Simulation summary

PBEsol predicts that CaZn₂AlSn (F222) (remark: doubtful: it relaxed to a cell whose proportions differ from the given one's by over 8%) has a density of states within about 0.4 eV of the Fermi level of 0.264 states/eV per atom and an energy of mixing from CaZn2Al2 and CaZn2Sn2 in the I4/mmm structure of 2.110 meV/atom.

HSE03 predicts that an atomically thin sheet of ordered Sn₀.₈Ge₀.₂Se₂ (C2/m) (layer number N = 1) has a calculated smallest direct gap of 1.034 eV.

HSE06 predicts that K₃NaNb₄O₁₂ (Im3̄m) has a volume of 12.5 Å³ per atom.

HSE06 predicts that Cl-site Br (BrCl) in Sr₂CuO₂Cl (R3̄m) (on 1 of 4 sublattice sites) has a calculated widest gap near the Fermi level of 4.222 eV and a calculated gap between filled and empty levels of 4.222 eV.

When Ba4Ru3O10 (Cmce) is measured, the ordered moment is 1 μB (for Ru, neutron powder diffraction). PBEsol gives Ba₄Ru₃O₁₀ (Cmce) a density of states within about 0.4 eV of the Fermi level of 0.555 states/eV per atom, a spin polarisation near the Fermi level of -3.73 % and a largest spin moment on one atom of 0.493 μB.

r²SCAN gives a neutral Ta antisite on the W site (TaW) in Ta₂WMo₂ (Fmm2) (supercell size: 35 atoms, reference: pure elements) a formation energy of -0.14 eV.

r2SCAN+SOC predicts that Sr-site Sc (ScSr) in SrCuO₂ (Cmcm) (on 1 of 8 sublattice sites) (remark: doubtful: it includes the strain energy of another functional's geometry) has a substitution energy of -0.81 eV.

vdW-DF3-opt1 gives CsRbNbI₆ (F4̄3m) (remark: doubtful: the cell and its end members may not have kept one structure) an energy of mixing from Cs2NbI6 and Rb2NbI6 in the Fm-3m structure of 0.508 meV/atom.

r2SCAN+D3(BJ) predicts that Hf3TaS2Se6 (P2/m) has a density of states within about 0.4 eV of the Fermi level of 0.283 states/eV per atom.

HSE06 gives Y₃Ir₂In₄ (P6̄) an elastic constant C33 of 106.2 GPa, an elastic constant C44 of 64.35 GPa and a Poisson's ratio (Hill average) of 0.315.

PBEsol gives a (100) slab of ScAsS (P4/nmm) (10.9 Å thick) an electron affinity of 4.47 eV.

r²SCAN gives Ba₃MnSb₂O₆ (P3̄m1) a formation energy of -2.17 eV per atom.

r²SCAN predicts that Co-site Al (AlCo) in inverse Heusler Fe₂CoGe (on 1 of 8 sublattice sites) (remark: doubtful: it includes the strain energy of another functional's geometry) has a substitution energy of 0.58 eV.

r²SCAN predicts that Ta₂MoPd (P4/mmm) has a formation energy of -0.20 eV per atom.

vdW-DF2 gives Mg2Ir3Zn3 (Amm2) a density of states within about 0.4 eV of the Fermi level of 0.527 states/eV per atom.

r²SCAN gives Zn-site Sb (SbZn) (next to 4 Te) in Hg₂Zn₂STe₃ (Cm) (on 1 of 8 sublattice sites) a substitution energy of 2.69 eV.